| Formula | Space group | Case | Functional | Remark | Result | experimental value |
|---|---|---|---|---|---|---|
| triclinic Li2Sn3PbCl10 | No. 1 | - | hybrid DFT (HSE06) | doubtful: it includes the strain energy of another functional's geometry | ΔH_mix relative to LiSn2Cl5 (P1) and LiPb2Cl5 (P1) -0.235 meV per atom | - |
| Y8FeGa2 | C2/m | (100) surface, 8.5 Å film | MS0 | - | density of states within about 0.2 eV of the Fermi energy 0.584 states/eV per atom | - |
| orthorhombic Li3CdTi4Al4Ga4 | No. 42 | - | hybrid DFT (HSE06) | - | computed bandgap 0.00 eV | - |
| Pt2Cu3 | Pm | neutral Cu vacancy (site 5 of 6), 30-atom cell | DFT (PBEsol) | - | density of states within about 0.4 eV of the Fermi energy 0.609 states/eV per atom | - |
| Sc2IrCoGa4 | Amm2 | (010) surface, 6.1 Å film | HISS | - | density of states within about 0.2 eV of the Fermi energy 0.538 states/eV per atom | - |
| hexagonal InGaSeTe | No. 186 | isolated sheet, 2 ML | HSE06+D3 | doubtful | ionisation energy 6.11 eV | - |
| HfN | - | (11-20) film, about 8 Å thick | HSE12 | - | density of states within about 0.2 eV of the Fermi energy 0.201 states/eV per atom | - |
| GdFeO3-type bismuth manganite | - | (100) surface plane, 8.4 Å thin film | HISS | - | computed bandgap 2.06 eV | bulk BiMnO3 (monoclinic distorted perovskite, C2/c): band gap = 0.9 eV (powder, soft X-ray emission and absorption) |
| trigonal NbSnS3Se | No. 156 | P_S (site 6 of 6), substituted fraction x = 1/18 | rVV10 | - | density of states within about 0.4 eV of the Fermi energy 0.381 states/eV per atom | - |
| monoclinic Sn4GeSi7 | No. 8 | neutral Vac_Si (site 2 of 7), supercell size: 36 atoms | HSEsol | - | density of states within about 0.4 eV of the Fermi energy 0.129 states/eV per atom | - |
| orthorhombic cesium peroxide | No. 64 | (110) surface plane, 15.9 Å thin film | MS1 | - | CBM depth below vacuum 0.60 eV | - |
| orthorhombic SrTiSi2O7 | No. 63 | Fe_Si, substituted fraction x = 1/8 | DFT (PBEsol) | doubtful: the cell isn't fully relaxed | computed largest energy gap near the Fermi level 0.878 eV; computed energy gap between occupied and unoccupied states 0.669 eV | - |